CaNi2Ge2 (I4/mmm); PBEsol; volume: 16.1 Å³ per atom
rhombohedral Sn2TiTe6 (#148); optB88-vdW; volume: 32.1 Å³ per atom
monoclinic SiSSe (#12), at a pressure of 3 GPa; LDA (remark: doubtful: it relaxed to a cell whose proportions differ from the given one's by over 8%); volume: 21.6 Å³ per atom
orthorhombic SrInGaSe4 (#23); r²SCAN+D4; volume: 27.8 Å³ per atom
tetragonal Pb3HfTi2O9 (#99); r²SCAN+rVV10 (remark: doubtful: it relaxed to a cell whose proportions differ from the given one's by over 8%); volume: 13.0 Å³ per atom
Hg2SeTe (P3m1); Stillinger-Weber (force field); volume: 30.8 Å³ per atom
monoclinic Al2B2N2SbAs (#8); r²SCAN+SOC; volume: 13.4 Å³ per atom
orthorhombic PbZnS2 (#31); LDA; volume: 23.6 Å³ per atom
rhombohedral Ge5SSe2Te2 (#166); PBEsol; volume: 22.6 Å³ per atom
cubic Co5Al3 (#229); HSE06; volume: 12.0 Å³ per atom
monoclinic InGaBAlP4 (#6), -3.6% axial strain in the [001] direction; HSE06; volume: 18.9 Å³ per atom
trigonal RhAg (#164); vdW-DF3-opt1; volume: 15.2 Å³ per atom
SiC (P63/mmc); non-SCC DFTB (tight binding); volume: 11.5 Å³ per atom; vs observed: SiC (24-layer polytype, R3m): volume 10.37 Å³/atom (diffraction)
MoNi5 (Cmmm), at 2 GPa; EAM (force field); volume: 11.3 Å³ per atom
SiW (P4/nmm); rSCAN; volume: 13.9 Å³ per atom
orthorhombic TaMo5 (#65), under biaxial strain of -1% in the (001) plane; HSE06; volume: 15.6 Å³ per atom
antifluorite lithium telluride (#225), under biaxial strain of -1.5% in the (001) plane; r²SCAN+D3(BJ); volume: 21.8 Å³ per atom; vs observed: unstrained Li2Te (Fm-3m): volume 22.93 Å³/atom (diffraction)
trigonal B3PAsSb (#156), -0.8% axial strain in the [0001] direction; r2SCAN; volume: 14.4 Å³ per atom
monoclinic SnGe3C2 (#8), at a pressure of 8 GPa; r2SCAN; volume: 15.4 Å³ per atom
tetragonal RhPt2Pd (#123); PET-OMat-S (machine-learned potential); volume: 15.1 Å³ per atom
HfZrMn4 (F-43m); PBEsol; volume: 13.7 Å³ per atom
monoclinic Na4H2O2BrCl (#6); r2SCAN; volume: 15.9 Å³ per atom
tetragonal YNi2GeP (#107); PBEsol; volume: 14.6 Å³ per atom
MoCl6 (P-31m), at 0.5 GPa; PET-OMAD-S+D3(BJ) (machine-learned potential); volume: 21.9 Å³ per atom
A15 V3Au (#223), under biaxial strain of -1.2% in the (001) plane; r2SCAN; volume: 13.9 Å³ per atom; vs observed: unstrained V3Au (Pm-3m): volume 15.57 Å³/atom (diffraction)
rhombohedral Na2InBiI6 (#146); r²SCAN+D3(BJ); volume: 40.6 Å³ per atom
tetragonal WRu2Zn (#123); WC; volume: 14.1 Å³ per atom
trigonal In3NAs2 (#156), under biaxial strain of -2% in the (10-10) plane; LDA; volume: 22.7 Å³ per atom
rhombohedral BaRh2In (#166); PBEsol; volume: 25.1 Å³ per atom
PbCd3S4 (I-42m); r2SCAN; volume: 27.7 Å³ per atom
orthorhombic Sr2CdO3 (#71); PBEsol; volume: 15.5 Å³ per atom
W3MoGeSi7 (P4mm); vdW-DF3-opt2; volume: 13.8 Å³ per atom